First-principles data

DFT-r2SCAN predicts that Al₆Zn₆ScY₂ (space group Fmmm, #69) (-1.2% uniaxial strain parallel to [001]) has a theoretical bandgap of 0.00 eV. In experiments on TiS2 (P-3m1), the volume is 18.96 Å³/atom (diffraction). DFT (LDA) gives 1T-TiS₂ a volume per atom of 17.2 A^3/atom. DFT-r2SCAN gives L12 Pt3Ge (space group Pm-3m) an electronic density of states near the Fermi level (within about 0.2 eV) of 0.354 states/eV per atom, a mean Fermi velocity ⟨vF⟩ of 3.410 10⁵ m/s, a G_VRH of 52.59 GPa, a Young's modulus (Voigt–Reuss–Hill average) of 146.6 GPa, a stiffness matrix element C11 of 287.4 GPa and a stiffness matrix element C12 of 199.8 GPa. DFT-PBEsol gives Ga₇Pt₂Sc (space group I4/mmm, #139) (-1.2% biaxial strain parallel to (110)) a volume per atom of 16.9 A^3/atom. r²SCAN+rVV10 predicts that Zn₂Hg₂SnSe₅ (space group R3m, #160) has a formation energy per atom of -0.40 eV atom⁻¹. DFT-r2SCAN predicts that an atomically thin sheet of Ta₃TeSeS₄ has an average nearest-neighbour interatomic distance of 2.514 Å, a thickness d from the bottommost to the topmost atom of 3.603 Å, a cell length a of 5.983 Å, a length of lattice vector b of 10.35 Å and an average nearest-neighbor distance at the 6-coordinate Ta site of 2.548 Å. DFT-PBEsol predicts that Re₂V (space group Fd3̄m, #227) has a formation energy per atom of 0.23 eV atom⁻¹. DFT-r2SCAN gives Y₆As₂SbBi₃ (space group C2/m, #12) a cell length a of 18.93 Å, a length of lattice vector b of 4.326 Å, a unit-cell edge length c of 8.707 Å, a mass per unit volume of 6.863 g/cm³, an average nearest-neighbour interatomic distance of 2.998 Å and a cell angle beta (conventional cell) of 103.6 degrees. HSE06+D3(BJ) predicts that LuOI (space group P4/nmm, #129) (cell parameters taken from NpOI) has a theoretical bandgap of 4.13 eV. r²SCAN+rVV10 predicts that Al₈Fe₄La (space group I4/mmm, #139) (under 5 GPa) has a theoretical bandgap of 0.00 eV. PET-OMat-S (machine-learned potential) predicts that SnNiPt₅Si₂ (space group I4̄m2, #119) has a G_VRH of 53.56 GPa, a Young's modulus (Voigt–Reuss–Hill average) of 144.8 GPa, a stiffness matrix element C11 of 226.8 GPa, a stiffness matrix element C12 of 164.4 GPa, a stiffness matrix element C13 of 116.0 GPa and a stiffness matrix element C33 of 229.7 GPa. HISS predicts that Ga₂InBSb₄ (space group R3m, #160) (under 2 GPa) has a theoretical bandgap of 0.00 eV. DFT-r2SCAN predicts that ZnBeSeTe (space group Pmm2, #25) (-2% biaxial strain parallel to (010)) (remark: without LO-TO splitting) has a highest phonon wavenumber at q = 0 (without LO–TO splitting) of 494 cm-1. DFT-PBEsol predicts that LaNiO3 (space group Imma) (-1.5% biaxial strain in the (001) plane) has an electronic density of states near the Fermi level (within about 0.2 eV) of 0.339 states/eV per atom, an elastic strain energy of 4.575 meV per atom and a half-trace of the in-plane stress tensor (compression negative) of -4.476 GPa. DFT-PBEsol gives Al₂PtRu₂IrMn₂ (space group P4̄m2, #115) an electronic density of states near the Fermi level (within about 0.2 eV) of 0.646 states/eV per atom, a spin polarisation of the electronic states near the Fermi level of 95.46 %, a G_VRH of 111.8 GPa, a Young's modulus (Voigt–Reuss–Hill average) of 289.6 GPa, a stiffness matrix element C11 of 414.4 GPa and a stiffness matrix element C12 of 104.4 GPa. rev-vdW-DF2 predicts that a sheet of Pb2SeTe has an average nearest-neighbour interatomic distance of 2.969 Å, a thickness d from the bottommost to the topmost atom of 9.497 Å, a cell length a of 4.477 Å, a length of lattice vector b of 4.548 Å and an average distance from the Pb site to the atoms in its nearest-neighbour shell of 2.994 Å.